Computed values

crystal, symmetry, case, functional, remark, volume [Å³ per atom], expt.
Cd2HgZnS4, R3m, +1% uniaxial strain along [1-100], hybrid DFT (HSE06), -, 24, -
CuGeF6, P-1, -1.5% biaxial strain in the (001) plane, DFT-PBEsol, -, 12, -
hexagonal zinc(II) sulfide, -, -3% uniaxial strain along [1-100], PET-OMAD-S+D3(BJ) (machine-learned potential), -, 18, unstrained ZnS (P63mc): volume 19.81 Å³/atom (diffraction)
Ba3Hf2O7, I4/mmm, -, WC, -, 16, -
InAl5PAs5, Pmm2, -, PET-OMAD-S (machine-learned potential), -, 23, -
L12 MnPt3, Pm-3m, +0.8% biaxial strain in the (110) plane, DFT-PBEsol, -, 15, unstrained MnPt3 (Pm-3m): volume 14.83 Å³/atom (diffraction)
nitrosyl fluoride (NOF), P212121, at 1.5 GPa, r²SCAN+D3(BJ), doubtful: it relaxed to a cell whose proportions differ from the given one's by over 8%, 12, -
Ba3ZnO, Pm-3m, -, r²SCAN-L, -, 32, -
GaAl3BAs5, R3m, -, DFT-PBEsol, -, 21, -
CoCuPt8, Cmmm, -, hybrid DFT (HSE06), doubtful, 15, -
Au2InSnBiSb, P-4m2, -, OFR2, -, 26, -
Lu2BiSbO6, R3, -0.5% biaxial strain in the (0001) plane, MS-B86bl, -, 17, -
Au2CuSiTe4, I-4, -, hybrid DFT (HSE06), -, 28, -
CdSnZn2Te4, C2/m, +3% biaxial strain in the (010) plane, DFT-PBEsol, -, 26, -
PbZn3S4, I-42m, -, PET-MAD-S 1.6 (machine-learned potential), -, 23, -
CsAuF6, R-3m, -, SCAN+rVV10, -, 17, -